DFT results

We ran HSE06 hybrid DFT on PbAl2TiO6 in P4/mmm, tetragonal and found that its calculated bandgap is 1.25 eV.
When CoPt3Sn4 in R3m, rhombohedral is calculated with RPBE, the calculated bandgap is 0.00 eV.
When InGaS2 in Pmn2_1, orthorhombic is calculated with DFT (PBEsol), the calculated bandgap is 1.28 eV.
When CuAl2-type In2Cu is calculated with DFT (PBEsol), the calculated bandgap is 0.00 eV.
When In4SbP3 in P-43m, cubic ((001) plane strained biaxially by +3%) is calculated with r2SCAN meta-GGA (remark: doubtful: the gap is so narrow that the bands may be crossed or inverted), the calculated bandgap is 0.05 eV.
We ran HSE06@PBE on Hf2ZrGeO8 in P2/m, monoclinic (-1.5% biaxial (001) strain at constant perpendicular cell length) and found that its calculated bandgap is 4.61 eV.
We ran DFT-LDA on Ni8GeSi7 in Pm, monoclinic and found that its calculated bandgap is 0.00 eV.
When NaAsNI in R3m, rhombohedral is calculated with DFT (PBE), the calculated bandgap is 0.32 eV.
We ran DFT (PBE) on ScTaO4 in Cmc2_1, orthorhombic and found that its calculated bandgap is 3.44 eV.
When Al4GeSiS10 in Pmn21 (+0.8% biaxial strain in the (001) plane) is calculated with HSE06@PBE, the calculated bandgap is 2.94 eV.
We ran PBE0@PBE on Cd2Mg6S5Se3 in P3m1, trigonal and found that its calculated bandgap is 3.02 eV.
When Zn2SSe in P-4m2, tetragonal is calculated with PBE0@PBE, the calculated bandgap is 3.49 eV.
When Ge2Au2Te5 in P-3m1, trigonal (same cell size and shape as Ge2Ga2Te5) is calculated with LAK, the calculated bandgap is 0.00 eV.
We ran DFT (PBE) on La3Au in P6_3/mmc, hexagonal and found that its calculated bandgap is 0.00 eV.
When NdRh3C in Pm-3m (+1.5% biaxial strain in the (001) plane) is calculated with DFT (PBEsol) (remark: 4f levels left out), the calculated bandgap is 0.00 eV.
When HfV in Cmmm, orthorhombic (same cell size and shape as TaV) is calculated with vdW-DF-cx, the calculated bandgap is 0.00 eV.
We ran rev-vdW-DF2 on scheelite HfGeO4 ((001) plane strained biaxially by +3%) and found that its calculated bandgap is 3.77 eV.
When rutile TiO2 in P42/mnm is calculated with B3LYP, the calculated bandgap is 3.66 eV. When it is measured, the band gap is 3.1 eV (rutile).
We ran HSE06@PBE on SiGeN2O in Cc, monoclinic and found that its calculated bandgap is 5.20 eV.
We ran LDA (VWN) on B2 WMo and found that its calculated bandgap is 0.00 eV.
When h-BN in P6_3/mmc, hexagonal (under uniaxial strain of -2.4% in the [11-20] direction) is calculated with B3LYP, the calculated bandgap is 5.25 eV. Measurements on unstrained BN (hexagonal, P63/mmc) find a band gap of 5.97 eV (bulk).
We ran DFT (PBE) on Pb3Sn2S2Se3 in R3m, rhombohedral ((001) plane strained biaxially by -3%) and found that its calculated bandgap is 0.28 eV.
We ran GW (G₀W₀@PBE) on Ga3AlPAs3 in Cm and found that its calculated bandgap is 1.77 eV.
We ran DFT-LDA on Si5C7 in Cm, monoclinic ((010) plane strained biaxially by -0.5%) and found that its calculated bandgap is 0.00 eV.
When SnSiO4 in Cmmm, orthorhombic is calculated with GW (G₀W₀@PBEsol), the calculated bandgap is 4.17 eV.
When ScAlN2 in P3m1, trigonal is calculated with PBEsol0, the calculated bandgap is 5.26 eV.
We ran r2SCAN meta-GGA on hexagonal WO3 in P6/mmm, hexagonal and found that its calculated bandgap is 0.95 eV. Measurements on WO3 (P6/mmm) find a band gap of 2.81 eV (nanostructure, UV-vis diffuse reflectance).
We ran HSE06 hybrid DFT on Ge3Si3N8 in P-6, hexagonal ((0001) plane strained biaxially by -1.2%) and found that its calculated bandgap is 4.91 eV.
When NaAuB2Te4 in I422 (on the lattice of NaAgB2Te4) is calculated with DFT (PBEsol), the calculated bandgap is 0.00 eV.
When Ge3Si in Cm, monoclinic ((001) plane strained biaxially by +3%) is calculated with PBE+rVV10L, the calculated bandgap is 0.00 eV.
We ran HSE06@PBE on MgCd2S2Se in P3m1, trigonal (-2.4% biaxial (11-20) strain at constant perpendicular cell length) and found that its calculated bandgap is 2.08 eV.
When MgAl2ZrO6 in Pmma, orthorhombic (ordered, space group Pmma, 33% unlike pairs) is calculated with DFT (PBEsol), the calculated bandgap is 2.43 eV.